Measurements on CuTe (Pmmn) find a formation enthalpy of -23.6 kJ/mol (powder, 298 K, emf) and a cohesive energy of 578 kJ/mol, or 3 eV per atom (heats of formation). We ran the RPA on formation and cohesion (on r²SCAN's orbitals) on vulcanite CuTe and found that its formation energy by the RPA is -0.10 eV per atom and its cohesive energy by the RPA is 2.83 eV per atom.

In experiments on B2Zr (P6/mmm), the formation enthalpy is -308.78 kJ/mol. We ran the RPA on formation and cohesion (on r²SCAN's orbitals) on AlB2-type B2Zr (remark: from hcp Zr) and found that its formation energy by the RPA is -1.06 eV per atom.

We ran the RPA on formation and cohesion (on r²SCAN's orbitals) on Au3Cu2 in I4/mmm and found that its formation energy by the RPA is -0.07 eV per atom and its cohesive energy by the RPA is 3.35 eV per atom.

We ran the RPA on formation and cohesion (on r²SCAN's orbitals) on NaCuTe in P4/nmm and found that its formation energy by the RPA is -0.66 eV per atom and its cohesive energy by the RPA is 2.82 eV per atom.

We ran the RPA on formation and cohesion (on r²SCAN's orbitals) on Al3Pd2Sm in P6/mmm and found that its formation energy by the RPA is -0.88 eV per atom.

We ran the RPA on formation and cohesion (on r²SCAN's orbitals) on Al2MnSi in P42/mnm (remark: from α-Mn) and found that its formation energy by the RPA is -0.25 eV per atom.

We ran the RPA on formation and cohesion (on r²SCAN's orbitals) on CsGeKS2 in C2/m and found that its formation energy by the RPA is -1.01 eV per atom.

In the lab, Pt3Sn (Pm-3m) shows a formation enthalpy of -200 kJ/mol (give or take 0.022, at 298 K, by direct calorimetry). We ran the RPA on formation and cohesion (on r²SCAN's orbitals) on Cu3Au-type Pt3Sn (remark: from white Sn) and found that its formation energy by the RPA is -0.47 eV per atom.